1. C15 LaAl$_2$: r2SCAN0 V/N 22.4 Å³/atom
2. Na$_2$Mg(CO$_3$)$_2$ (space group R$\bar{3}$, No. 148): RPBE compression modulus 48 GPa; vs lab value: bulk modulus 68.6 GPa (single crystal, synchrotron single-crystal XRD in a diamond-anvil cell)
3. Bi$_3$(TeO$_6$)(BO$_3$) (space group P6$_3$, No. 173), r²SCAN-relaxed geometry: r2SCAN with spin-orbit coupling calculated band gap 2.88 eV
4. NaYbP$_2$S$_6$ (space group P$\bar{1}$, No. 2): BEEF-vdW a-axis lattice constant 7.009 angstrom, b-axis lattice constant 7.247 angstrom, c 9.367 angstrom, unit cell angle ∠(b, c) 86.62 deg, β angle 87.14 deg, lattice angle γ 88.37 deg
5. Ba3Dy2P4S16 (space group Pbcn): LAK a-axis lattice constant 19.459 angstrom, b-axis lattice constant 10.409 angstrom, c 12.800 angstrom; vs lab value: a = 19.112, b = 10.265, c = 12.602 Å (293 K, diffraction, on the paper's own axes)
6. ZnAs (space group Pbca): r2SCAN+D3 V/N 19.0 Å³/atom; vs lab value: volume 19.49 Å³/atom (300 K, diffraction)
7. rock-salt LaS (space group Fm-3m): r2SCAN+D4 rigidity modulus μ of the isotropic aggregate 42.1 GPa, E$_{iso}$ 109 GPa, effective isotropic Poisson ratio 0.291, C$_{11}$ 207 GPa, C$_{12}$ 26.2 GPa, C$_{13}$ 26.2 GPa
8. Cs2Ag2TiS4 (space group P42/mcm): HSE06 calculated band gap 2.48 eV; vs lab value: band gap 2.44 eV (optical absorption)
9. Tl$_2$Hg$_3$S$_4$ (space group C2/c, No. 15): SCAN enthalpy of formation -0.28 eV/atom
10. hexagonal YInO$_3$ (space group P6$_3$cm, No. 185): PBE0 calculated band gap 4.32 eV; vs lab value: band gap 3.8 eV (powder, diffuse reflectance edge)
11. anatase TiO2 (space group I41/amd): r2SCANh calculated E$_g$^dir 3.74 eV; vs lab value: smallest direct gap 3.5 eV (anatase)
12. RbBi2 (space group Fd-3m): optB88-vdW enthalpy of formation -0.40 eV/atom